Formula, Symmetry, Case, experimental value, Method, Remark, Magnetization M [μB/atom]
FeCoMnNi, Pmmm, on the lattice of FeCoPtNi, "unstrained FeCoMnNi (fcc, Fm-3m): saturation moment per atom 0.19 μB (as-cast, not at 0 K)", GGA-PBEsol, doubtful, 1.87
Bi2FeAlO6, "R3, no. 146", +3% uniaxial strain parallel to [0001], -, PBE0, -, 0.50
Pt2CoNi, "I-4m2, no. 119", -, -, GGA-PBEsol, -, 0.80
CoCu, P-6m2, "+2.25% biaxial strain in the (10-10) plane, other dimensions held", -, GGA-PBEsol, -, 0.79
Mn6ZnSnC2, "P4/mmm, no. 123", -, "MnSn0.166667Zn0.166667C0.333333 (alloy, Pm-3m): saturation moment per atom 0.192 μB (1.8 K, isothermal magnetization M(H))", SCAN, -, 1.31
Fe5Pd2PtNi2, P4mm, -, -, r²SCAN, -, 1.78
Cu3Au-type MnPt3, -, -, "saturation moment per atom 1.03 μB (Cu3Au type, 77 K)", GGA-PBEsol, -, 1.05
CdNiCl4, -, 2D form, -, r²SCAN+rVV10, -, 0.33
GdLaO3, "P3m1, no. 156", -, -, LDA, -, 1.40
CrSBr, "Pmmn, no. 59", -, "saturation moment per atom 0.9167 μB (orthorhombic layered van der Waals, single crystal, in a saturating field, magnetization)", B3LYP, -, 1.00
La4NiO7, "C2/m, no. 12", -, -, r²SCAN, -, 0.00
Ca2EuNi6Zn9, "P6/mmm, no. 191", -, -, PBE+U, -, 0.39
L10 NiFe, P4/mmm, "+2% biaxial strain in the (001) plane, other dimensions held", "unstrained Fe0.5Ni0.5 (alloy, Fm-3m): saturation moment per atom 1.65 μB (magnetisation)", GGA-PBEsol, -, 1.63
LiMg6MnO8, "P4/mmm, no. 123", ε_biax = +2% in the (100) plane, -, r²SCAN, -, 0.25
TiCrTe2, "P-3m1, no. 164", -, -, GGA-PBE, doubtful, 0.98
Mg6Cu16Si7-type Mn6Ni16Ge7, -, -, -, GGA-PBE, -, 0.80
ReMnPt4Ga2, R-3m, -, -, GGA-PBEsol, doubtful, 0.59
C14 TiFe2, -, +2.4% uniaxial strain parallel to [0001], -, r²SCAN, doubtful, 1.12
LiErSe2, R-3m, -1.2% biaxial strain in the (0001) plane, -, LDA, -, 0.73
Cs4CrSbO5, "Cm, no. 8", -, -, r²SCAN, -, 0.27
SrFe2ZrO6, P4/mmm, -, -, LDA, -, 0.32
Co2NBr, "P3m1, no. 156", -, -, MS2, -, 1.23
CoAl2, "P-3m1, no. 164", 8 GPa, -, GGA-PBE, -, 0.12
NbNi3, "I4/mmm, no. 139", at the lattice parameters of VNi3, -, GGA-PBE, -, 0.00